Calculated properties

C12H12F3NO3S [P1] by r²SCAN+rVV10 -> volume 9.3 Å³ per atom [lab value: volume = 10.41 Å³/atom (293 K, diffraction)]
YNi2Ge3 [I4/mmm] by r2SCAN -> volume 16.3 Å³ per atom
Ca2PdAg6 [C2/m] by r2SCAN -> volume 20.1 Å³ per atom
Cu3Sc4Te8 [Imm2] by r²SCAN+rVV10 -> volume 27.0 Å³ per atom
SrAuScTe3 [Pnma] by r²SCAN+rVV10 -> volume 28.6 Å³ per atom
Mn2Fe [Cmcm] by r2SCAN -> volume 13.6 Å³ per atom
(C4N2S6F4)(AsF6)2 [P-1] by r²SCAN+rVV10 -> volume 13.8 Å³ per atom [lab value: volume = 14.55 Å³/atom (173 K, diffraction)]
TbPd2Si2 [I4/mmm] by r2SCAN -> volume 17.0 Å³ per atom [lab value: volume = 16.34 Å³/atom (diffraction)]